Calculated properties

## tetragonal WSi2 (I4/mmm)
DFT (PBE) results
remark: doubtful: it includes the strain energy of another functional's geometry
formation energy from the elements: -0.35 eV per atom
observed: formation enthalpy -92 kJ/mol (MoSi2-type, C11b, 298 K)

## Si2NbTa2C5 (Imm2)
r2SCAN meta-GGA results
formation energy from the elements: -0.09 eV per atom

## h-BN (P63/mmc), +1% uniaxial strain along [1-100]
DFT-LDA results
V/N: 8.8 Å3/atom
observed: unstrained BN (P63/mmc): volume 9.04 Å³/atom (diffraction)

## InGaAlP₃ (Cm), -4.5% axial strain in the [010] direction
DFT (PBE) results
V/N: 22.0 Å3/atom

## Ag2CuSn (Pmn21), at 5 GPa
DFT (PBEsol) results
a-axis length: 4.561 Å
unit-cell edge length b: 4.920 Å
c-axis lattice parameter: 5.740 Å
D_calc: 10.26 g/cm³
average nearest-neighbor distance ⟨dNN⟩: 2.775 Å
minimum distance from Sn to its nearest neighbors: 2.772 Å

## Pd2Ni2GeSi3 (Pm), +1.5% biaxial strain in the (010) plane
r2SCAN meta-GGA results
maximum distance from Ge to its first-shell neighbors: 2.744 Å
εzz (z normal to the (010) plane): -2.349 %

## B2 KI, +2.4% biaxial (110) strain at constant perpendicular cell length
GW (G₀W₀@LDA) results
theoretical smallest direct gap: 5.458 eV
observed: unstrained KI (Fm-3m): band gap 6.34 eV

## Al₄PSb₃ (Pmm2), +1% (001) biaxial strain
DFT (PBE) results
strain energy Es: 1.529 meV per atom
mean in-plane normal stress in the tension-positive convention: 0.871 GPa

## Sb₂O₃ (Fd3̄m), +0.5% (001) biaxial strain
r2SCAN+D4 results
CBM effective mass: 0.57 mₑ

## AgCd₂AlTe₄ (Amm2)
r2SCAN meta-GGA results
D_calc: 5.468 g/cm³
average nearest-neighbor distance ⟨dNN⟩: 2.706 Å
a-axis length: 9.051 Å
unit-cell edge length b: 8.989 Å
c-axis lattice parameter: 12.99 Å

## BiFeO₃ (R3m)
DFT (PBE) results
remark: not the ground state
net magnetic moment μ: 0.71 μB per atom
observed: BiFeO3 (perovskite): saturation moment per atom 0.01 μB (in a saturating field, 5 K, weak ferromagnetism of canted antiferromagnet, epitaxial film, SQUID magnetometry)

## ScGa₂AlN₄ (Cmm2)
DFT (PBE) results
V/N: 10.0 Å3/atom